1T-platinum ditelluride / LDA / average DOS within approximately ±0.2 eV of the Fermi level: 0.414 states/eV per atom / average vF: 6.083 10⁵ m/s
hexagonal AlV2Ti2N3 (space group P6_3mc), external pressure of 8 GPa / GGA-PBEsol / average DOS within approximately ±0.4 eV of the Fermi level: 0.546 states/eV per atom
spinel dicobalt silicate, +0.8% isotropic strain within the (110) plane / rigid-ion Morse (force field) / mean atomic volume: 9.8 Å3/atom; vs measured: unstrained Co2SiO4 (Pnma): volume 10.51 Å³/atom (2 K, diffraction)
Ag2PdO2 (space group Immm), +1.5% shear strain between [010] and [001] / LAK / E_strain: 0.105 meV/atom / σ_shear: 0.171 GPa
trigonal elemental selenium (space group P3_121) / PBE+D3(BJ) / bulk modulus K: 28 GPa; vs measured: bulk modulus 8.3 GPa (298 K)
rhombohedral Ga3InO6 (space group R32) / LDA (remark: doubtful: it includes the strain energy of another functional's geometry) / relative energy vs. R3 ordering: 1.639 meV/atom
cubic zirconium(IV) oxide / HSE / calculated band gap: 4.96 eV; vs measured: band gap 6.1 eV (cubic, direct)
monoclinic GaIn2P3 (space group Cm) / MACE-MPA-0 (machine-learned potential) (remark: without LO-TO splitting) / maximum zone-center phonon frequency (no LO-TO splitting): 342 1/cm
Cu2InGaO4 (space group P2/m) / B3LYP / calculated band gap: 2.61 eV
CdI2-type iridium ditelluride / WC / mean atomic volume: 24.1 Å3/atom; vs measured: IrTe2 (C2): volume 23.77 Å³/atom (100 K, diffraction)
Mn2Co3Pt (space group Cmmm) / LDA / calculated band gap: 0.00 eV
sinoite (disilicon dinitride oxide), (001) biaxial strain, ε∥ = +1%, ε⊥ = 0 / revPBE+D3(BJ) / calculated direct band gap: 5.328 eV
rhombohedral trinickel tellurate (space group R3) / LAK (remark: doubtful: it includes the strain energy of another functional's geometry) / ΔEf: -1.39 eV per atom; vs measured: formation enthalpy -1265 kJ/mol (powder, 298 K, transpiration vapour pressure)
BeZnSeTe (space group R3m) / MACE-MPA-0 (machine-learned potential) / mean atomic volume: 23.3 Å3/atom
rhombohedral ZnMgSSe (space group R3m) / PET-MAD-S 1.6 (machine-learned potential) / ΔEf: -1.26 eV per atom
wurtzite gallium monoarsenide (space group P6_3mc) / GGA-PBEsol / lowest optical-branch frequency at the BZ center (negative for an imaginary mode): 53.69 1/cm